Calculated properties

CsCrSO6 [#149] (moments aligned ↑↑↓) was studied in r2SCAN, where its net spin moment equals 0.04 μ_B/atom.
Within PBEsol, Na2NbVS4 [#187] is found to have a hole effective mass (harmonic mean over directions) of 0.874 m0, a shear modulus (VRH average) of 53.41 GPa, a Young's modulus (Voigt–Reuss–Hill average) of 131.8 GPa, a C11 of 170.3 GPa and a C12 of 50.34 GPa.
Within PET-OMat-S (machine-learned potential), Lu2NBi [#129] (at 2 gigapascals) is found to have a V/N of 21.6 Å^3/atom.
VMoPd8 [#83] (at the lattice parameters of VMoNi8) was studied in r2SCAN, where its theoretical energy band gap equals 0.00 eV.
Within LDA, L12 PtNi3 (biaxial ε∥ = -1%, (111) plane) is found to have an electronic density of states near the Fermi level (within about 0.2 eV) of 1.652 states/eV per atom, a Fermi-surface average of vF of 2.533 10⁵ m/s, a spin polarization near EF of -53.84 %, a maximum atom-resolved spin moment of 0.612 Bohr magnetons, a ΔE vs. the undeformed cell of 4.061 meV/atom and a mean in-plane normal stress in the tension-positive convention of -5.811 GPa.
Within r2SCAN, FeGaSi2 [Cmcm] is found to have a heat of formation of -0.05 eV per atom.
Within HSE06, Pt5SnP [#123] (remark: doubtful: it includes the strain energy of another functional's geometry) is found to have a heat of formation of -0.56 eV per atom.
Within r2SCAN, HfCoNiSi3 [#160] (biaxial ε∥ = +1%, (0001) plane) is found to have a strain perpendicular to the (0001) plane of -0.877 %.
Within HSE06, LiNaAl2Se4 [Amm2] is found to have a density of 3.330 g/cm3 and a mean NN distance of 2.474 Å.
Within HSEsol, TiSnPt2S8 [#12] ([001] axis strained uniaxially by +1.6%) is found to have a theoretical direct band gap of 1.375 eV.
Within optB88-vdW, 2H-niobium disulfide [#194] (+2% uniaxial deformation along [11-20], cell otherwise fixed) is found to have an electronic density of states near the Fermi level (within about 0.2 eV) of 0.979 states/eV per atom, a ΔE vs. the undeformed cell of 4.121 meV/atom and an applied uniaxial stress (σ > 0 for tension) of 3.268 GPa.
barium aluminum niobate [#225] (biaxial ε∥ = +1%, (111) plane) was studied in SevenNet-l3i5+D3(BJ) (machine-learned potential), where its V/N equals 13.1 Å^3/atom.
LaTiAl2O6 [#123] (at the lattice parameters of LaYAl2O6) was studied in PBEsol, where its theoretical energy band gap equals 0.00 eV.
Within SevenNet-l3i5 (machine-learned potential), Nb3Co2RuSi3 [#156] (remark: without LO-TO splitting) is found to have a highest Γ-point phonon frequency of 349 cm⁻¹.
ZrP2O6H2 [#164] (at the lattice parameters of ZrP2O6F2) was studied in r2SCAN+D3(BJ), where its C33 equals 7.24 GPa, its C44 equals 8.11 GPa and its Poisson's ratio νH in the Hill approximation equals 0.207.
orthorhombic Bi2Se3 [Pnma] (+1.5% biaxial strain in the (001) plane) was studied in LAK, where its electron effective mass equals 0.32 m0. In the lab, unstrained Bi2Se3 (trigonal, R-3m) shows an electron mass of 0.15 m_e (density-of-states).
Within LDA, Mn2CoGe [#123] is found to have a net spin moment of 1.38 μ_B/atom. In experiments on Mn2CoGe (F-43m), the saturation moment per atom is 0.7475 μB (polycrystal, 5 K, SQUID).
Within optPBE-vdW, MgLa2Te4 [R-3m] is found to have a hole effective mass (harmonic mean over directions) of 0.880 m0, a shear modulus (VRH average) of 11.19 GPa, a Young's modulus (Voigt–Reuss–Hill average) of 28.92 GPa, a C11 of 49.85 GPa and a C12 of 18.09 GPa.
Sr6N2BiP [#225] was studied in optB88-vdW (remark: doubtful: the gap is so narrow that the bands may be inverted), where its hole effective mass (harmonic mean over directions) equals 0.171 m0.
Within HSE06, Ba2TaO4 [#139] ([001] axis strained uniaxially by +0.8%) is found to have a V/N of 16.0 Å^3/atom.
Ti4VN4 [I4/m] was studied in r2SCAN, where its C33 equals 523.0 GPa, its C44 equals 145.5 GPa, its Poisson's ratio νH in the Hill approximation equals 0.234, its polycrystalline P-wave velocity equals 9.310 km/s, its transverse acoustic velocity vT in polycrystalline form equals 5.484 km/s and its ΘD (elastic) equals 835.1 K.
silver indium selenide [#84] ([100] axis strained uniaxially by -1%) was studied in DD-r2SCANH, where its theoretical direct band gap equals 4.313 eV. In the lab, unstrained AgInSe2 (I-42d) shows a band gap of 1.18 eV.
Ag7Pt [C2/m] was studied in EAM (force field) (remark: without LO-TO splitting), where its highest Γ-point phonon frequency equals 184 cm⁻¹.
Within HSE06, Cu2Ni2TeO6 [#12] is found to have a theoretical energy band gap of 0.00 eV.
Sr3MoO6 [#14] (biaxial ε∥ = +2%, (100) plane) was studied in r2SCAN, where its maximum first-shell bond length around oxygen equals 1.951 Å and its strain perpendicular to the (100) plane equals -1.916 %.
Within LDA, SnSi3CGe3 [#156] is found to have an electronic density of states near the Fermi level (within about 0.2 eV) of 0.060 states/eV per atom.
Within WC, Ti3Pd5 [#123] ([100] axis strained uniaxially by +2.4%) is found to have an electronic density of states near the Fermi level (within about 0.2 eV) of 0.719 states/eV per atom.
Ca2LuAu7P3 [#119] was studied in PBEsol, where its density equals 11.45 g/cm3, its mean NN distance equals 2.643 Å, its lattice parameter a equals 4.214 Å, its lattice parameter c equals 28.21 Å and its average distance from the Au site to the atoms in its nearest-neighbour shell equals 2.714 Å.
γ-zirconium monohydride (biaxial ε∥ = +0.8%, (001) plane) was studied in PET-MAD-S 1.6 (machine-learned potential), where its V/N equals 13.3 Å^3/atom. Experimentally, unstrained ZrH (P42/mmc) has a volume of 13.01 Å³/atom (diffraction).
Within PBEsol, TaWNiAl [#216] is found to have a C44 of 69.11 GPa, a Poisson's ratio νH in the Hill approximation of 0.366, a polycrystalline P-wave velocity of 4.717 km/s, a transverse acoustic velocity vT in polycrystalline form of 2.170 km/s and a ΘD (elastic) of 297.3 K.
Ti3Ir2NiIn2Si [#38] was studied in r2SCAN, where its V/N equals 15.6 Å^3/atom.
Within r2SCAN, BiAs3Se6 [#11] (biaxial ε∥ = -1.5%, (001) plane) is found to have an electron effective mass of 0.27 m0.